DFT results

Formula; Space group; System; experimental value; Functional; Remark; Result
Co2PtNi2; -; (110) surface slab, roughly 7 angstroms thick, using the ordered phase's crystallographic axes; -; DFT (PBEsol); -; net magnetic moment 1.0 μB per atom
Bi2Sb2Se3Te3; -; S_Se center (3-fold site) in a sheet, 1 in every 6 substituted; -; HSE06 hybrid DFT; doubtful; electron affinity 4.9 eV
(11-20) Ga4BAs3Sb2 surface; R3m; slab thickness = 8.0 Å; -; HSE06 hybrid DFT; -; electron affinity 4.0 eV
SnSi5C3Ge3; Pmm2; neutral Vac_C center (site 3 of 3), 48-atom cell, chemical potentials of the pure elements; -; PET-MAD-S 1.6 (machine-learned potential); -; formation energy 1.2 eV
Ag10In3SnSb2; Pm; neutral Vac_In center (next to 10 Ag and 2 Sb), calculated in a cell of 32 atoms; -; r2SCAN meta-GGA; -; "mean outward shift of the defect site's first shell of neighbours -0.080 Å; largest shift of a host atom 0.182 Å"
Li2BeSiTe4; I-4; Na_Li center (site 1 of 2), 1 in every 8 substituted; -; HSE06 hybrid DFT; doubtful: it includes the strain energy of another functional's geometry; substitution energy 0.5 eV
(11-20) Sc3O surface; P6322; slab thickness = 5.6 Å; -; r2SCAN meta-GGA; -; work function 3.0 eV
wurtzite-stannite Cu2ZnGeS4; -; Ir_Zn center, 1 in every 4 substituted; undoped Cu2ZnGeS4 (orthorhombic, Pmn21): band gap = 2.04 eV; HSE06 hybrid DFT; -; "calculated widest gap near the Fermi level 0.886 eV; calculated gap between filled and empty levels 0.886 eV; net spin moment of the cell 1 μB; largest spin moment on one atom 0.517 μB"
Al5AsTe4; Immm; -; -; r2SCAN meta-GGA; -; volume 23 Å³ per atom
Zn6SiGe2O12; P1; -; -; DFT (PBEsol); -; "longitudinal speed of sound in a polycrystal 5.918 km/s; transverse speed of sound in a polycrystal 2.559 km/s; elastic Debye temperature 366.0 K"
BaEuFe2O5; P4/mmm; -; -; r2SCAN meta-GGA; not the ground state; "density of states within about 0.4 eV of the Fermi level 0.429 states/eV per atom; spin polarisation near the Fermi level 1.38 %; largest spin moment on one atom 6.319 μB"
Y6TaO12; R-3; -; -; HSE06 hybrid DFT; -; density of states within about 0.4 eV of the Fermi level 0.451 states/eV per atom
Ru2CoNi2Al5; P4/mmm; neutral Al-on-Ni antisite, 40-atom cell; -; optPBE-vdW; -; "density of states within about 0.4 eV of the Fermi level 0.473 states/eV per atom; spin polarisation near the Fermi level 1.62 %; largest spin moment on one atom 0.499 μB"
Hg2Zn3Te5; Cm; Al_Hg center (site 1 of 2), 1 in every 6 substituted; -; HSE06 hybrid DFT; -; "calculated widest gap near the Fermi level 1.179 eV; calculated gap between filled and empty levels 0.000 eV"
Ba2MgAg2; P4/mbm; neutral Mg vacancy, 30-atom cell, from the pure elements; -; HSE06 hybrid DFT; doubtful: it includes the strain energy of another functional's geometry; formation energy 0.5 eV
HfAgZn14; Amm2; neutral Ag-on-Zn antisite (next to 12 Zn), 32-atom cell, from the pure elements; -; r2SCAN meta-GGA; -; formation energy -0.1 eV
MnS2O6F2; P-3; neutral O vacancy, 33-atom cell, from the pure elements; -; DFT-LDA; doubtful: it includes the strain energy of another functional's geometry; formation energy 2.8 eV
(110) CoPt2Pd surface; P4/mmm; slab thickness = 3.8 Å; -; r2SCAN meta-GGA; -; net magnetic moment 0.8 μB per atom
PbO2; Pnnm; -; PbO2 (P42/mnm): volume = 13.87 Å³/atom (diffraction); MACE-MPA-0 (machine-learned potential); doubtful; volume 15 Å³ per atom
BeCdSe2; P-4m2; neutral Vac_Se center, calculated in a cell of 32 atoms; -; HSE06 hybrid DFT; -; "calculated widest gap near the Fermi level 2.476 eV; calculated gap between filled and empty levels 2.476 eV"
Pt2AgZn2; -; (100) surface slab, thickness ≈ 7 Å, indices referred to the ordered cell, Rh substituted for the outermost Pt; -; DFT-LDA; -; density of states within about 0.2 eV of the Fermi level 0.799 states/eV per atom
SrCu3O4; Cmmm; neutral Cu_i center, calculated in a cell of 32 atoms; -; r2SCAN meta-GGA; -; largest shift of a host atom 0.397 Å
Y2InP; R-3m; -; -; HSE06 hybrid DFT; -; "density of states within about 0.2 eV of the Fermi level 0.368 states/eV per atom; mean Fermi velocity 6.502 10⁵ m/s"
ScNi2Cu4; I4/mmm; Lu substituting for Sc, 1 in 4; -; r2SCAN+SOC; -; substitution energy -0.1 eV
TaNb2W3Al2; C2; -; -; DFT (PBEsol); -; "density of states within about 0.4 eV of the Fermi level 0.924 states/eV per atom; energy of mixing from Ta3W3Al2 and Nb3W3Al2 in the R32 structure -0.178 meV/atom"
Pd3InSn2; C2/m; Cd_In center, 1 in every 6 substituted; -; SevenNet-0 (machine-learned potential); -; substitution energy 0.3 eV
Ba3ZrTi2O9; P-3m1; neutral Vac_Ba center (site 1 of 2), 30-atom cell, chemical potentials of the pure elements; -; PET-OMat-S (machine-learned potential); -; formation energy 8.1 eV
Mg5Zn; R32; neutral Vac_Zn center, 48-atom cell, Zn-rich growth conditions; -; HSE06 hybrid DFT; doubtful: it includes the strain energy of another functional's geometry; formation energy 0.9 eV
Y2NiZn; P4/mmm; (110) surface, 4.8 Å film; -; HISS; -; density of states within about 0.2 eV of the Fermi level 0.532 states/eV per atom
SrSnSeTe; Pmm2; neutral Sn_Te center, calculated in a cell of 32 atoms; -; DFT-LDA; doubtful: the moment doesn't fit the electron count, so bands are partly filled on this k-mesh; "net spin moment of the cell 1 μB; largest spin moment on one atom 0.581 μB"
CdPo; F-43m; neutral Po_Cd center, calculated in a cell of 32 atoms; -; r2SCAN meta-GGA; -; "mean outward shift of the defect site's first shell of neighbours 0.261 Å; largest shift of a host atom 0.261 Å"
(001) Ba2SnTe3 surface; C2/c; slab thickness = 18.1 Å; -; r2SCAN meta-GGA; -; calculated band gap 1.9 eV